Mn$_2$Cd$_3$Mg$_3$O$_8$ (Pmm2, orthorhombic) by SevenNet-l3i5 (machine-learned potential) (remark: not the ground state; without LO-TO splitting) → highest phonon wavenumber at q = 0 (without LO–TO splitting) 500 cm⁻¹
IrSb3 (Im-3), -0.8% uniaxial strain along [111] by DFT-r2SCAN (remark: without LO-TO splitting) → highest phonon wavenumber at q = 0 (without LO–TO splitting) 212 cm⁻¹
GeSi5 (P2/m) by Tersoff (force field) (remark: without LO-TO splitting) → highest phonon wavenumber at q = 0 (without LO–TO splitting) 530 cm⁻¹
TiZrHf$_2$O$_8$ (C222, orthorhombic) by DFT-r2SCAN (remark: without LO-TO splitting) → highest phonon wavenumber at q = 0 (without LO–TO splitting) 836 cm⁻¹
ZnLa (Pm$\bar{3}$m, cubic) by DFT (LDA) (remark: without LO-TO splitting) → highest phonon wavenumber at q = 0 (without LO–TO splitting) 119 cm⁻¹
Sn$_3$Ge$_2$Pb$_9$ (R3m, rhombohedral) by PET-OMat-S (machine-learned potential) (remark: without LO-TO splitting) → highest phonon wavenumber at q = 0 (without LO–TO splitting) 183 cm⁻¹
ordered Ba$_{0.25}$Sr$_{0.75}$F$_2$ (Pm$\bar{3}$m, cubic) by PET-MAD-S 1.6 (machine-learned potential) (remark: without LO-TO splitting) → highest phonon wavenumber at q = 0 (without LO–TO splitting) 354 cm⁻¹
Ag$_2$Li$_7$N$_3$ (R$\bar{3}$m, rhombohedral) by MACE-MPA-0+D3(BJ) (machine-learned potential) (remark: without LO-TO splitting) → highest phonon wavenumber at q = 0 (without LO–TO splitting) 744 cm⁻¹
AgScF4 (R-3m), on the lattice of NaScF4 by DFT-PBE (remark: without LO-TO splitting) → highest phonon wavenumber at q = 0 (without LO–TO splitting) 484 cm⁻¹
InOCl, freestanding sheet by optB88-vdW (remark: without LO-TO splitting) → highest phonon wavenumber at q = 0 (without LO–TO splitting) 607 cm⁻¹
MgAg (Pm-3m), on the lattice of YAg by DFT (LDA) (remark: without LO-TO splitting) → highest phonon wavenumber at q = 0 (without LO–TO splitting) 105 cm⁻¹
rock-salt AlSb (Fm$\bar{3}$m, cubic) by DFT-PBEsol (remark: without LO-TO splitting) → highest phonon wavenumber at q = 0 (without LO–TO splitting) 181 cm⁻¹; vs expt.: AlSb (F-43m): highest zone-centre phonon 319 cm⁻¹ (infrared reststrahlen reflectivity)